[PET-MAD-S 1.6 (machine-learned potential)] GaRbP (space group C2/m): Hill-averaged shear modulus G_H = 21.69 GPa, modulus of elasticity (Hill average) = 53.17 GPa, Poisson's ratio (Voigt–Reuss–Hill average) = 0.226, longitudinal sound speed in the polycrystalline material = 3.892 km/s, speed of sound (shear waves, polycrystal) = 2.316 km/s, θ_D from elastic constants = 259.4 K
[HSE06+D3] C7H4Cl2O (space group P2_1), (001) plane strained biaxially by -1.5%: cell length a = 3.843 angstrom, b-axis length = 14.67 angstrom, c lattice constant = 6.322 angstrom, volumetric mass density = 1.631 g/cm3, avg. NN distance r_NN = 1.250 angstrom, distance from hydrogen to the closest atom in its first coordination shell = 1.081 angstrom; vs lab value: C7H4Cl2O (P21): a = 3.809, b = 14.889, c = 6.201 Å (single crystal, 120 K, single-crystal X-ray diffraction, on the paper's own axes)
[GGA-PBEsol] Pb7Se3Te4 (space group R-3m), under uniaxial strain of -0.8% in the [0001] direction: volume per atom = 31 Å^3/atom
[HSE06+D3(BJ)] Sn2VTiS8 (space group P2/m): maximum local spin moment = 1.059 μ_B
[PBEsol+D3(BJ)] HgCdSSe (space group P3m1), (0001) plane strained biaxially by -2.4% (remark: without LO-TO splitting): top zone-centre optical mode = 285 cm-1
[LDA] VNaCs2I6 (space group P-3m1), [1-100], [0001] shear strain component = +4.5%: total magnetic moment per atom = 0.2 Bohr magnetons per atom
[r²SCAN] manganese telluride (MnTe) (space group F-43m): total magnetic moment per atom = 2.5 Bohr magnetons per atom
[MACE-MPA-0 (machine-learned potential)] Ti2Ir4Ni2B (space group I4/mmm): Hill-averaged shear modulus G_H = 107.3 GPa, modulus of elasticity (Hill average) = 283.5 GPa, elastic constant C11 = 474.0 GPa, elastic constant C12 = 174.9 GPa, elastic constant C13 = 174.4 GPa, elastic constant C33 = 394.4 GPa